## Cu4P3Se4 in P-1
DD-r²SCANH with spin-orbit coupling results
calculated VBM–CBM gap: 1.65 eV

## Ba2Sb2O7 in Imma
DD-r²SCANH with spin-orbit coupling results
calculated VBM–CBM gap: 3.94 eV

## ScErO3 in Pnma
HSE06 results
remark: 4f levels left out
calculated VBM–CBM gap: 6.42 eV

## tetragonal Ruddlesden-Popper Sr3Hf2O7 in I4/mmm
G0W0 with spin-orbit coupling results
calculated VBM–CBM gap: 5.94 eV

## LiMnO4·3H2O in P63mc
HSE06 results
calculated VBM–CBM gap: 3.46 eV

## Cd5Te4Se in P3m1
G0W0 with spin-orbit coupling results
calculated VBM–CBM gap: 1.10 eV
experimental value: Cd5Te4Se (alloy, F-43m): band gap = 1.43 eV (photoluminescence)

## BiGeTe3 in P-31m
HSE06 results
calculated VBM–CBM gap: 0.45 eV

## tantalum pentoxide in C2
GW (G0W0 from HSE06) results
calculated VBM–CBM gap: 4.36 eV
experimental value: Ta2O5 (phase not stated): band gap = 4.2 eV (300 K)

## TaCsB2O6 in Pmn2_1
HSE06 results
calculated VBM–CBM gap: 5.06 eV

## Ca4ZnO5 in C2/m
GW (G0W0 from r²SCAN) results
calculated VBM–CBM gap: 5.55 eV

## Cu6BiO8Br in Fm-3m
r²SCAN+U results
calculated VBM–CBM gap: 0.31 eV

## cubic zirconium oxysulfide
GW (G0W0 from r²SCAN) results
calculated VBM–CBM gap: 3.81 eV